First-principles data

| Compound | Symmetry | System | Functional | Remark | Result | experiment |
|---|---|---|---|---|---|---|
| Br₃Tc | No. 193 | - | r²SCAN+rVV10 | - | largest sphere-integrated spin magnetic moment 1.46 Bohr magnetons; energy of the lowest competing magnetic order relative to the lowest altermagnetic order -106 meV per magnetic atom | - |
| Ga₃RhRu₂Zr₃ | No. 189 | - | DFT-r2SCAN | - | absolute value of eQV_zz/h at the gallium nucleus 15.8 MHz; max. NQR freq. (Ga) 7.90 MHz | - |
| La₄SbTe₃ | No. 65 | 121Sb Mössbauer parameters | r²SCAN+rVV10 | - | δIS (Sb, rel. to InSb) 1.23 mm/s; signed quadrupole coupling constant (QCC) of Sb 0.42 mm/s; zz component of the Sb electric-field-gradient tensor in its principal axis system -0.95 ×10²¹ V/m²; asymmetry parameter of the electric field gradient at Sb 0.28 | - |
| AsHfTa | No. 62 | - | DFT-r2SCAN | - | atomic volume 17.8 Å³/atom | - |
| Ca₄GeIn | No. 15 | - | DFT-r2SCAN | - | occupation n_5s per In atom 1.6; In 5s-band center vs. EF (occupied states) -5.18 eV; occupation n_5p per In atom 3.8; In 5p-band center vs. EF (occupied states) -0.97 eV; occupation n_4s per Ge atom 1.7; Ge 4s-band center vs. EF (occupied states) -7.97 eV | - |
| BiCaIn₂O₆ | No. 146 | - | r²SCAN shifted to the HSE06 gap | - | ordinary refractive index at 589 nm 2.42; index of refraction along c at a wavelength of 589 nm 1.98 | - |
| C₁₆H₂₀N₂O₈ | No. 2 | - | r²SCAN+rVV10 | - | conduction-band density-of-states effective mass 5.1 mₑ; effective density of states for electrons at T = 300 K 2.9e+20 cm⁻³; CB1–CB2 separation 1.02 eV; effective mass of a hole (m*h) 4.1 mₑ; hole DOS mass mdh 11 mₑ; valence-band effective DOS at 300 K 9.2e+20 cm⁻³ | - |
| La4SbSeS2 | P2/m | - | r²SCAN+rVV10 | - | occupation n_5d per La atom 2.1; occupation n_4f per La atom 0.2; La 4f-band center vs. EF (occupied states) -2.24 eV; occupation n_5s per Sb atom 1.4; Sb 5s-band center vs. EF (occupied states) -9.25 eV; occupation n_5p per Sb atom 3.7 | - |
| ClMnSbSe₂ | No. 12 | - | r²SCAN+rVV10 shifted to the HSE06 gap | - | principal index of refraction at λ = 589 nm with vibration direction 27° from c 2.93; index of refraction at 25° to the a-axis for a wavelength of 589 nm 3.74; index of refraction along b at a wavelength of 589 nm 3.78 | - |
| S₃Se₂TeY₆ | No. 12 | - | DFT-r2SCAN | - | average Bader volume of Y 16.0 Å³; average Bader volume of Te 37.7 Å³; average Bader volume of Se 32.6 Å³; average Bader volume of S 27.4 Å³ | - |
| PdAuGe2 | P21/m | - | DFT-r2SCAN | - | maximum ρλ over the transport axes 17.9 ×10⁻¹⁶ Ω m² | - |
| BaF₇MgNi | No. 14 | - | r²SCAN+U | - | electron effective mass 9.90 mₑ | - |
| CaMg3Si4O12 | C2 | - | DFT-r2SCAN | - | stiffness matrix element C11 202 GPa; stiffness matrix element C12 66.8 GPa; stiffness matrix element C13 52.3 GPa; stiffness matrix element C22 161 GPa; stiffness matrix element C23 63.6 GPa; stiffness matrix element C33 289 GPa | - |
| Al₅Au₃Sr₂ | No. 72 | - | DFT-r2SCAN | - | dNN(Au–Al) 2.59 Å; dNN(Sr–Al) 3.29 Å | - |
| I₇TeZr₃ | No. 156 | - | r²SCAN+rVV10 | - | conduction-band density-of-states effective mass 2.3 mₑ; effective density of states for electrons at T = 300 K 8.5e+19 cm⁻³; spacing of the two lowest conduction bands in the spin channel of the CBM 0.14 eV; spin splitting between the conduction band edges 0.38 eV; effective mass of a hole (m*h) 7.7 mₑ; hole DOS mass mdh 6.4 mₑ | - |
| HfTe5 | Cmcm | - | DFT-HSE06 | - | computed band gap 0.00 eV | band gap = 0.01 eV (single crystal, 4.2 K, magneto-infrared Landau level spectroscopy) |
| Na2TaNbSe4 | P-6m2 | - | DFT-r2SCAN | - | occupation n_5d per Ta atom 4.1; DOS-weighted average of E − E_VBM over occupied Ta 5d states -3.03 eV; occupation n_4d per Nb atom 4.2; DOS-weighted average of E − E_VBM over occupied Nb 4d states -3.04 eV; occupation n_4p per Se atom 4.6; DOS-weighted average of E − E_VBM over occupied Se 4p states -4.22 eV | - |
| TmNiC2 | Amm2 | - | DFT-r2SCAN | - | occupation n_5d per Tm atom 2.0; Tm 5d-band center vs. EF (occupied states) -4.45 eV; occupation n_3d per Ni atom 8.7; Ni 3d-band center vs. EF (occupied states) -3.03 eV; occupation n_2p per C atom 3.3; C 2p-band center vs. EF (occupied states) -5.81 eV | - |
| Tl2AgU2S6 | C2/m | - | r²SCAN+rVV10 | - | zz component of the Tl electric-field-gradient tensor in its principal axis system -7.20 ×10²¹ V/m²; asymmetry parameter of the electric field gradient at Tl 0.08; zz component of the Ag electric-field-gradient tensor in its principal axis system -5.31 ×10²¹ V/m²; asymmetry parameter of the electric field gradient at Ag 0.51 | - |
| S₆Ta₂W | No. 12 | - | r²SCAN+rVV10 | - | Drude plasma frequency 1.82 eV; r.m.s. Fermi speed 2.95 ×10⁵ m/s; bulk resistivity × electron mean free path 47.2 ×10⁻¹⁶ Ω m²; ħω_p,min 0.98 eV; maximum plasma energy ħω_p 2.73 eV; ρλ product along the best axis 22.6 ×10⁻¹⁶ Ω m² | - |
| Ga₃La₄Ni | No. 25 | - | DFT-r2SCAN | - | absorptive part of the interband relative permittivity at 0.5 eV 56; absorptive part of the interband relative permittivity at 0.75 eV 45; absorptive part of the interband relative permittivity at 1 eV 36; absorptive part of the interband relative permittivity at 1.25 eV 29; absorptive part of the interband relative permittivity at 1.5 eV 24; absorptive part of the interband relative permittivity at 2 eV 23 | - |
| Ba₃MoO₉Sn₂ | No. 12 | - | r²SCAN+U | - | bandgap pressure coefficient αP -1.1 meV/GPa; computed derivative of the band gap with respect to ln V 0.17 eV; computed logarithmic volume derivative of the minimum direct bandgap 0.33 eV; d ln M/d ln V 0.19; inverse volume compressibility 163 GPa | - |
| SeSnY₂ | No. 141 | - | r²SCAN+rVV10 | - | reflectance at 450 nm 37 %; reflectance at 550 nm 39 %; reflectance at 633 nm 39 %; reflectance at 650 nm 40 % | - |
| Be₂CaGe₂ | No. 129 | - | DFT-r2SCAN | - | L* 69; CIELAB red-green coordinate a* 0.00; b* coordinate in CIELAB colour space -3; C* (CIELAB color) 3 | - |
| NiSi₂Sm | No. 63 | - | DFT-r2SCAN | - | dNN(Ni–Si) 2.28 Å; dNN(Sm–Si) 3.06 Å | - |
| BIr | No. 187 | - | DFT-r2SCAN | elastically unstable | stiffness matrix element C11 322 GPa; stiffness matrix element C12 373 GPa; stiffness matrix element C13 196 GPa; stiffness matrix element C33 812 GPa; stiffness matrix element C44 126 GPa | - |
| MgZrAu2Zn2 | P-3m1 | - | DFT-r2SCAN | - | λ at the reflectance dip 560 nm; R_min at the reflectivity dip 45 % | - |
| Br₄NpTl | No. 15 | - | r²SCAN+rVV10 shifted to the HSE06 gap | - | n(0) 1.96; optical permittivity ε_opt 3.84; index of refraction at 589 nm 2.03; long-wavelength refractive-index anisotropy 0.095; birefringence Δn at 589 nm 0.129; Abbe number 16 | - |
| O₂ZnZr₄ | No. 63 | - | DFT-r2SCAN | - | dNN(Zr–O) 2.20 Å; dNN(Zr–Zn) 2.69 Å | - |
| Sb5O7I | P-62c | - | r²SCAN+rVV10 | - | computed lowest direct bandgap including spin-orbit interaction 2.81 eV | Sb5O7I (2MC, P21/c): optical gap = 3.3 eV (single crystal, 298 K, optical absorption edge) |
| Ir₁₂NiRh₃ | No. 123 | - | DFT-r2SCAN | - | computed electronic band gap Eg with SOC included 0.00 eV | - |
| Ni8RuPt2 | P-1 | - | DFT-r2SCAN | - | total DOS at the Fermi energy calculated with SOC 1.01 per eV per atom; cohesive energy including spin-orbit coupling 4.83 eV per atom | - |